Calculated properties

| Crystal | Symmetry | System | experimental value | Theory | Remark | Static relative permittivity |
|---|---|---|---|---|---|---|
| tetragonal BiClO | P4/nmm, no. 129 | at 2 GPa | - | PBE+D3(BJ) | - | 33.8 |
| HfO<sub>2</sub> | Pca2<sub>1</sub>, no. 29 | - | HfO2 (orthorhombic ferroelectric, Pca21): static permittivity = 30 (approximate value, polycrystalline film) | DFT (PBE) | - | 23.3 |
| BeLiP | P4/nmm, no. 129 | +1% biaxial strain in the (001) plane | - | DFT (PBE) | - | 15.9 |
| Al<sub>2</sub>GaInN<sub>4</sub> | I-4, no. 82 | - | - | r²SCAN+D3(BJ)-ATM | - | 9.5 |
| ordered In<sub>0.25</sub>Al<sub>0.75</sub>N | P3m1, no. 156 | - | - | r²SCAN+D3(BJ)-ATM | - | 9.1 |
| YF3 | Pm-3m | - | YF3 (Pnma): static permittivity = 15.8 (along c, 295 K, polarized infrared reflectance) | DFT (PBE) | - | 6.3 |
| rutile (O<sub>2</sub>Ti) | - | -1% biaxial strain in the (001) plane | unstrained O2Ti (rutile, P42/mnm): static permittivity = 173 (single crystal, along the principal crystal axis) | DFT (PBEsol) | doubtful: two programs disagree under PBEsol | 363.1 |
| CuH<sub>2</sub>NaSe<sub>2</sub> | C2, no. 5 | - | - | DFT (PBEsol) | - | 7.6 |